Compound	Space group	Case	Functional	Remark	Result	experimental value
Hg2CdTe3	C2	+1.2% biaxial strain in the (001) plane	HSE06@PBE	-	theoretical band gap 1.21 eV	-
Cd<sub>3</sub>MgS<sub>2</sub>Se<sub>2</sub>	Amm2, no. 38	+2.4% biaxial strain in the (010) plane	GGA-PBEsol	-	longest distance from Se to its first shell of neighbours 2.635 Å; strain normal to the (010) plane -2.285 %	-
K<sub>5</sub>PS<sub>4</sub>Cl<sub>2</sub>	Amm2, no. 38	-	TPSS	-	hole mass (harmonic mean over directions) 2.670 m_e	-
rutile tin dioxide	P4<sub>2</sub>/mnm, no. 136	-	GGA-PBEsol	doubtful	mean electronic relative permittivity 4.637; long-wavelength refractive index (mean over directions) 2.153	electronic permittivity = 4.05 (average over crystal directions), refractive index = 2 (at 589 nm)
ordered Mg<sub>0.5</sub>Hg<sub>0.5</sub>S	R3m, no. 160	+3% biaxial strain in the (0001) plane	LDA	-	energy relative to the unstrained cell 13.20 meV/atom; mean in-plane stress, positive in tension 3.120 GPa	-
TiIrSi2	P21/m	+2% biaxial strain in the (001) plane	PET-MAD-S 1.6 (machine-learned potential)	-	volume 14.4 Å³/atom	-
In2GaAlO6	Cm	+3% biaxial strain in the (001) plane	LDA	-	electron effective mass 0.22 m_e	-
GaInAsSb	R3m, no. 160	-0.75% uniaxial strain along [11-20]	LDA	-	energy relative to the unstrained cell 0.412 meV/atom; uniaxial stress, positive in tension -0.634 GPa	-
Cd<sub>3</sub>Mg<sub>2</sub>SeTe<sub>4</sub>	Cm, no. 8	-	GGA-PBE	-	lattice constant a 23.85 Å; lattice constant b 4.590 Å; lattice constant c 6.445 Å; density 4.767 g/cm³; mean distance to the nearest neighbour 2.762 Å; β of the conventional cell 105.7 °	-
Hf<sub>2</sub>CSi	R-3m, no. 166	+2% biaxial strain in the (0001) plane	GGA-PBE	-	lattice constant a 3.362 Å; lattice constant c 19.54 Å; density 10.34 g/cm³; mean distance to the nearest neighbour 2.429 Å; shortest distance from Si to its first shell of neighbours 2.794 Å; longest distance from Si to its first shell of neighbours 2.794 Å	-
ordered Sc<sub>0.5</sub>In<sub>0.5</sub>N	R-3m, no. 166	+2% biaxial strain in the (0001) plane, other dimensions held	MACE-MPA-0 (machine-learned potential)	-	energy relative to the unstrained cell 12.80 meV/atom; mean in-plane stress, positive in tension 7.940 GPa	-
Al<sub>2</sub>Ru	I4/mmm, no. 139	+1% uniaxial strain along [100]	GGA-PBE	without LO-TO splitting	highest zone-center phonon 439 cm-1	-
Pt<sub>3</sub>VSe<sub>8</sub>	P-3m1, no. 164	+2% uniaxial strain along [1-100]	LAK	-	magnetic moment 0.15 μB/atom	-
W3MoO12	I4mm	-2% biaxial strain in the (001) plane	GGA-PBEsol	-	theoretical smallest direct gap 0.330 eV	-
ReTiSe<sub>4</sub>	P-6m2, no. 187	-	GGA-PBEsol	doubtful: it includes the strain energy of another functional's geometry	formation energy -0.55 eV/atom	-
Al<sub>2</sub>InYO<sub>6</sub>	R32, no. 155	-	GGA-PBEsol	-	formation energy -2.87 eV/atom	-
PbMg<sub>7</sub>Se<sub>6</sub>Te<sub>2</sub>	Amm2, no. 38	-	GGA-PBEsol	-	theoretical band gap 1.75 eV	-
NiCo<sub>3</sub>	P2/m, no. 10	+1.5% uniaxial strain along [001]	r²SCAN	-	density of states within about 0.2 eV of the Fermi level 0.777 states/eV per atom; spin polarisation near the Fermi level -66.24 %; largest spin moment on one atom 1.849 μB	-
orthorhombic iron disulfide	-	+0.8% uniaxial strain along [001]	GGA-PBE	-	volume 13.6 Å³/atom	unstrained FeS2 (Pnnm): volume = 13.61 Å³/atom (diffraction)
CoCs<sub>2</sub>F<sub>4</sub>	I4/mmm, no. 139	-	PBE+U	-	formation energy -2.72 eV/atom	-
Zr<sub>3</sub>N<sub>2</sub>O<sub>3</sub>	Cmc2<sub>1</sub>, no. 36	+2% biaxial strain in the (100) plane, other dimensions held	GGA-PBEsol	-	energy relative to the unstrained cell 13.02 meV/atom; mean in-plane stress, positive in tension 7.309 GPa	-
Ti<sub>2</sub>Ni	Fm-3m, no. 225	-	WC	doubtful	mean Fermi velocity 2.033 10⁵ m/s	-
ordered Ge<sub>2.5</sub>Si<sub>0.5</sub>N<sub>4</sub>	R-3m, no. 166	-	PBE+D3(BJ)	-	hole mass (harmonic mean over directions) 0.762 m_e	-
NiMnSSe	Pmc2<sub>1</sub>, no. 26	-1% uniaxial strain along [100]	GGA-PBEsol	-	lattice constant a 3.687 Å; lattice constant b 5.625 Å; lattice constant c 6.545 Å; density 5.497 g/cm³; mean distance to the nearest neighbour 2.207 Å; shortest distance from Se to its first shell of neighbours 2.347 Å	-